Computed values

Au2Ge2S5 (P-3m1) / PBE+SOC (remark: doubtful) / DOS within ~0.2 eV of E_F 0.534 states/eV per atom
hexagonal Cu₃N (P6₃22) / DFT (PBE) / enthalpy of formation 0.5 eV per atom [observed: Cu3N (D0_9, Pm-3m): formation enthalpy = 74.4 kJ/mol (298.15 K)]
trigonal TiSnTe₄ (P3m1) / PET-OMat-S (machine-learned potential) (remark: doubtful: it includes the strain energy of another functional's geometry) / enthalpy of formation -0.4 eV per atom
monoclinic B₂Nb₂SO₇ (Cm) / GW (G0W0@PBE) / calculated min. direct gap 2.289 eV
cubic HfNbCl₆ (Fm3̄m) / SevenNet-0 (machine-learned potential) / bulk modulus K 36 GPa
TiTaCoAl (Pmmm) / PW91 / DOS within ~0.2 eV of E_F 1.043 states/eV per atom / average Fermi velocity 3.398 10⁵ m/s
rhombohedral ordered Mg₀.₇₅Zn₀.₂₅O (R3̄m) / PET-OMat-S+D3(BJ) (machine-learned potential) / atomic volume 9 Å^3/atom
rhombohedral TiSn₃S₈ (R3̄m) / DFT (PBE) / Debye temperature Θ_D from the average sound velocity 281.9 K
Ti2S (P-3m1) / MS2 / DOS within ~0.2 eV of E_F 0.414 states/eV per atom / average Fermi velocity 2.363 10⁵ m/s
Sb2CO (P-6m2), at 15 GPa / DFT (PBEsol) / DOS within ~0.2 eV of E_F 0.339 states/eV per atom / average Fermi velocity 5.843 10⁵ m/s
monoclinic Pb₂SiSe₄ (P2₁/c), +2% uniaxial strain along [001] / DFT (r2SCAN) / atomic volume 30 Å^3/atom [observed: unstrained Pb2SiSe4 (P21/c): volume = 27.97 Å³/atom (diffraction)]
CrGaS₂Br₂, 2D slab / DFT (PBEsol) / net spin moment 0.5 Bohr magnetons per atom
monoclinic InGaAl₂Sb₄ (Pm) / MACE-MPA-0 (machine-learned potential) / bulk modulus K 48 GPa
10H-ZnS, -1.5% uniaxial strain along [11-20] / DFT (PBEsol) / strain-induced change in total energy 1.443 meV per atom / longitudinal stress in uniaxial tension (+) or compression (−) -1.444 GPa
WTaTe4, sheet, +1.5% biaxial strain in its plane / MACE-MPA-0 (machine-learned potential) / strain-induced change in total energy 4.621 meV per atom / mean in-plane 2D stress (positive = tensile) 1.239 N/m
HfGeN2 (P4/nmm) / MACE-MPA-0 (machine-learned potential) (remark: without LO-TO splitting) / highest Γ-point phonon frequency 524 1/cm
hexagonal ordered AlSe₀.₅S₀.₅ (P6̄m2) / PBE+D3(BJ) / electron effective mass 0.68 mₑ
Re2SeTe3 (P3m1) / DFT (r2SCAN) (remark: doubtful: it includes the strain energy of another functional's geometry) / enthalpy of formation 0.1 eV per atom
Mg3Hg3Zn2S8 (C2/m) / DFT (r2SCAN) / harmonic mean of the directional hole effective masses 0.630 mₑ
tetragonal Mn₂Fe₂PtNi₅ (P4mm), +0.5% uniaxial strain along [001] / PET-OMat-S (machine-learned potential) / atomic volume 12 Å^3/atom
tetragonal Fe₉Pt₂Pd (P4/mmm) / revTPSS / DOS within ~0.4 eV of E_F 1.022 states/eV per atom / electron spin polarization in an energy window around E_F -64.14 % / highest spin magnetic moment among all atomic sites 2.738 Bohr magnetons
Sr2HfRuO6 (I4/m) / MACE-MPA-0 (machine-learned potential) / lowest Γ-point phonon frequency excluding acoustic modes (imaginary reported as negative) -36.36 1/cm
monoclinic CoNi₃Si₈ (C2/m) / DFT (LDA) / DOS within ~0.4 eV of E_F 0.197 states/eV per atom
orthorhombic TaSi (Cmmm) / PET-MAD-S 1.6 (machine-learned potential) / polycrystalline shear modulus in the Voigt-Reuss-Hill approximation 88.70 GPa / Young's modulus E in the Hill approximation 226.4 GPa / ν_VRH 0.276 / longitudinal acoustic velocity (polycrystalline average) 5.096 km/s / polycrystalline transverse sound velocity 2.834 km/s / Debye temperature Θ_D from the average sound velocity 375.1 K